Formula  Space group  Case  Method  Remark  Result  experiment
monoclinic CoNi2  C2/m, monoclinic  -  PET-OMat-S (machine-learned potential)  -  Voigt–Reuss–Hill shear modulus 96.52 GPa; VRH Young's modulus 247.4 GPa; νH 0.282; vL (polycrystal) 5.923 km/s; transverse sound velocity vt of the polycrystalline aggregate 3.266 km/s; Debye temperature derived from elastic moduli 490.4 K  -
rhombohedral ScBi2AlO6  R3, rhombohedral  -  MACE-MPA-0 (machine-learned potential)  -  Voigt–Reuss–Hill shear modulus 50.63 GPa; VRH Young's modulus 128.7 GPa; second-order elastic constant C11 210.1 GPa; second-order elastic constant C12 92.80 GPa; second-order elastic constant C13 30.13 GPa; second-order elastic constant C33 148.8 GPa  -
rhombohedral Ge3Si7  R3m, rhombohedral  aluminum at the germanium position (Al_Ge) (site 2 of 3), 1 in 9  PET-OMat-S (machine-learned potential)  -  substitution energy 0.60 eV  -
orthorhombic Zn5SSe2Te2  Imm2, orthorhombic  gallium at the zinc position (Ga_Zn) (site 1 of 5), 10% Ga  r²SCAN  -  theoretical largest gap near EF 0.971 eV; theoretical occupied-unoccupied gap 0.000 eV  -
monoclinic NiNbO4  P2/c, monoclinic  -  r²SCAN  -  unit-cell edge length a 4.524 Å; b lattice parameter 5.433 Å; unit-cell edge length c 5.028 Å; calculated density 5.809 g/cm^3; average nearest-neighbor distance ⟨dNN⟩ 1.888 Å; conventional unit-cell parameter β 94.19 degrees  -
orthorhombic YAlGe  Cmcm, orthorhombic  (100) surface plane, 6.1 Å film  LDA  doubtful: it includes the strain energy of another functional's geometry  surface energy per unit area 1.39 J/m²  -
TiSi  Cmmm  (100) surface, 9.0 Å film  GGA-PBE  -  average DOS within approximately ±0.2 eV of the Fermi level 0.763 states/eV per atom  -
monoclinic WMoS4  C2/m, monoclinic  2D sheet, 1 layer  HSE06@PBE  -  theoretical Eg 2.35 eV  WMoS4 (alloy, P63/mmc): band gap = 2.2 eV (1 layer, 300 K, scanning tunnelling spectroscopy)